Computed values

r2SCAN+rVV10 predicts that trigonal intermetallic BaMgZnBi2 [P3m1, No. 156] has an interband imaginary permittivity ε″ at 3 eV of 17 and an interband imaginary permittivity ε″ at 5 eV of 8.4. r2SCAN predicts that tetragonal intermetallic Cr2Rh9Pd [P4/mmm, No. 123] has a mean net atomic charge of Cr from Bader analysis of 1.03 e, a mean net atomic charge of Rh from Bader analysis of -0.22 e and a mean net atomic charge of Pd from Bader analysis of -0.09 e. r2SCAN gives tetragonal intermetallic Nb5WMn4 [P4/mmm, No. 123] a shear modulus G of 88.9 GPa, an E-modulus of 236 GPa, a Poisson coefficient of 0.33, a calculated density of 9.74 g/cm3, a bulk modulus of 231 GPa and a universal anisotropic index of 0.69. r2SCAN gives Na2CuGaF7 [C2/c] a mh at 2° to [100] of 22 m_0 and an effective hole mass parallel to b of 25 m_0. r2SCAN shifted to the HSE06 gap predicts that tetragonal tungsten bronze Ba3TiTa4O15 [P4/mbm, No. 127] has a n(E ⊥ c) at 589 nm of 2.19 and a refractive index along the c axis at 589 nm of 2.27. r2SCAN+rVV10 predicts that orthorhombic rubidium tin telluride (Rb2SnTe2) [Cmc21, No. 36] has a shortest Sn–Te bond length of 2.81 Å and a shortest Rb–Te bond length of 3.60 Å. r2SCAN+U gives Na3MnF6 [P21/c] a 46 component of the elastic stiffness tensor in Voigt notation of 6.0 GPa. r2SCAN predicts that monoclinic barium iridium sulfide (BaIr4S8) [C2/m, No. 12] has an electron density-of-states effective mass of 2.8 m_0, an effective density of states in the conduction band at 300 K of 1.2e+20 per cm³, a CB1–CB2 separation of 0.41 eV, a mh of 3.0 m_0, a mh* (DOS) of 3.3 m_0 and an effective density of states for holes at T = 300 K of 1.5e+20 per cm³. r2SCAN with spin–orbit coupling predicts that monoclinic C14H18O8 [P21, No. 4] has a valence-band spin splitting of 0.00 meV and an energy separation of the spin-split conduction bands of 0.00 meV. r2SCAN predicts that tetragonal strontium nickel palladium germanide (Sr2NiPd3Ge4) [P-4m2, No. 115] has a main component Vzz of the EFG tensor at Sr of 1.21 ×10²¹ V/m², an asymmetry parameter of the electric field gradient at Sr of 0.15, a magnitude of e²qQ/h at the Sr site of 8.91 MHz and a maximum strontium nuclear quadrupole resonance (NQR) frequency of 1.48 MHz. r2SCAN predicts that D022 VAl3 has an interband imaginary permittivity ε″ at 0.5 eV of 17, an interband imaginary permittivity ε″ at 0.75 eV of 17, an interband imaginary permittivity ε″ at 1 eV of 15, an interband imaginary permittivity ε″ at 1.25 eV of 16, an interband imaginary permittivity ε″ at 1.5 eV of 25 and an interband imaginary permittivity ε″ at 2 eV of 23. r2SCAN+rVV10 predicts that trigonal thallium bismuth tin oxide (Tl2Bi2SnO6) [P-3, No. 147] has an average volume per atom of 19.0 Å³ per atom. r2SCAN+rVV10 gives CaSn2Bi [P4/mmm] a Bi 6p orbital occupancy per atom of 3.5 and a centre of gravity of the occupied Bi 6p states with respect to the Fermi energy of -2.82 eV. r2SCAN+rVV10 gives triclinic ZnInGaSe3S [P1, No. 1] a magnitude of e²qQ/h at the In site of 18.4 MHz, a maximum indium nuclear quadrupole resonance (NQR) frequency of 2.93 MHz, a main component Vzz of the EFG tensor at Ga of 1.09 ×10²¹ V/m², an asymmetry parameter of the electric field gradient at Ga of 0.40, a magnitude of e²qQ/h at the Ga site of 4.49 MHz and a maximum gallium nuclear quadrupole resonance (NQR) frequency of 2.30 MHz. r2SCAN gives rhombohedral strontium lanthanum rhodium oxide (Sr3LaRhO6) [R-3c, No. 167] an electron mass m* in the basal (ab) plane of 4.9 m_0 and a me* along c of 3.0 m_0. r2SCAN+rVV10 gives orthorhombic Cr2SeSCl2 [Pmm2, No. 25] an average atomic basin volume of chromium from Bader analysis of 9.8 Å³, an average atomic basin volume of selenium from Bader analysis of 25.0 Å³, an average atomic basin volume of sulfur from Bader analysis of 23.7 Å³ and an average atomic basin volume of chlorine from Bader analysis of 27.8 Å³. r2SCAN predicts that tetragonal scandium iridium boride (ScIr4B4) [P42/nmc, No. 137] has a worst-axis ρ0λ of 24.5 ×10⁻¹⁶ Ω m². r2SCAN shifted to the HSE06 gap gives SrCa3(CO3)4 [R32] a refractive index extrapolated to infinite wavelength of 1.61, a high-frequency dielectric constant ε∞ of 2.58, a 589 nm refractive index of 1.62, a zero-frequency electronic birefringence Δn(0) of 0.152, a birefringence at 589 nm of 0.160 and an Abbe coefficient of 64. r2SCAN predicts that trigonal intermetallic Ba2PdZn6 [P-3m1, No. 164] has an interband imaginary permittivity ε″ at 0.5 eV of 74, an interband imaginary permittivity ε″ at 0.75 eV of 45, an interband imaginary permittivity ε″ at 1 eV of 33, an interband imaginary permittivity ε″ at 1.25 eV of 25, an interband imaginary permittivity ε″ at 1.5 eV of 22 and an interband imaginary permittivity ε″ at 2 eV of 14. r2SCAN predicts that CaMg3Ag [Cmmm] has a Fermi-level density of states of 0.46 per eV per atom. HSE06 gives monoclinic C8H5ClO3 [P21/c, No. 14] a calculated band-gap energy of 3.25 eV. r2SCAN gives tetragonal intermetallic MgZrGa2 [P4/mmm, No. 123] a color coordinate L* of 78, a CIELAB red-green coordinate a* of 1, a b* of -3 and a C* value in CIELAB color space of 3. r2SCAN+rVV10 predicts that La3As2Te [Immm] has an interband imaginary permittivity ε″ at 0.5 eV of 0.72, an interband imaginary permittivity ε″ at 0.75 eV of 0.35, an interband imaginary permittivity ε″ at 1 eV of 0.21, an interband imaginary permittivity ε″ at 1.25 eV of 0.15, an interband imaginary permittivity ε″ at 1.5 eV of 0.12 and an interband imaginary permittivity ε″ at 2 eV of 5.0. r2SCAN predicts that trigonal radium zinc oxide (RaZnO2) [P3121, No. 152] has an average atomic basin volume of radium from Bader analysis of 28.1 Å³, an average atomic basin volume of zinc from Bader analysis of 11.5 Å³ and an average atomic basin volume of oxygen from Bader analysis of 15.7 Å³. r2SCAN predicts that orthorhombic Mg5Ge2Bi2 [Cmce, No. 64] has a Ge 4s orbital occupancy per atom of 1.7, a centre of gravity of the occupied Ge 4s states with respect to the Fermi energy of -8.73 eV, a Ge 4p orbital occupancy per atom of 4.0, a centre of gravity of the occupied Ge 4p states with respect to the Fermi energy of -2.91 eV, a Bi 6s orbital occupancy per atom of 1.9 and a centre of gravity of the occupied Bi 6s states with respect to the Fermi energy of -11.09 eV. r2SCAN predicts that BaEu6H2Si3B6O26 [P6mm] has an average volume per atom of 10.9 Å³ per atom. In the lab, it shows a volume of 10.87 Å³/atom (293 K, diffraction). r2SCAN predicts that monoclinic intermetallic La4Ru3 [C2/m, No. 12] has an orbital-resolved DOS at EF for La 5d (eV⁻¹ per La atom) of 0.37, an orbital-resolved DOS at EF for La 4f (eV⁻¹ per La atom) of 0.050 and an orbital-resolved DOS at EF for Ru 4d (eV⁻¹ per Ru atom) of 0.46. r2SCAN predicts that orthorhombic intermetallic Mg5Au6 [Immm, No. 71] has an interband imaginary permittivity ε″ at 0.5 eV of 115, an interband imaginary permittivity ε″ at 0.75 eV of 55, an interband imaginary permittivity ε″ at 1 eV of 39, an interband imaginary permittivity ε″ at 1.25 eV of 28, an interband imaginary permittivity ε″ at 1.5 eV of 26 and an interband imaginary permittivity ε″ at 2 eV of 15. r2SCAN+U gives Co3TeO8 [P63mc] a shortest Co–O bond length of 1.84 Å and a shortest Te–O bond length of 1.90 Å. r2SCAN predicts that monoclinic VTeSe [C2/m, No. 12] has a TN of 177 K, a mean-field ordering temperature of 597 K, a θCW of 594 K and a bandwidth of spin-wave excitations of 479 meV. r2SCAN predicts that trigonal strontium palladium platinum silicide (SrPdPt2Si2) [P-3m1, No. 164] has a magnitude of e²qQ/h at the Pd site of 39.5 MHz, a maximum palladium nuclear quadrupole resonance (NQR) frequency of 11.9 MHz, a main component Vzz of the EFG tensor at Si of 3.44 ×10²¹ V/m² and an asymmetry parameter of the electric field gradient at Si of 0.00. r2SCAN predicts that cubic intermetallic Ba3CaPt [Pm-3m, No. 221] has a Ba 5p orbital occupancy per atom of 6.0, a centre of gravity of the occupied Ba 5p states with respect to the Fermi energy of -14.27 eV, a Pt 5d orbital occupancy per atom of 9.5 and a centre of gravity of the occupied Pt 5d states with respect to the Fermi energy of -3.01 eV.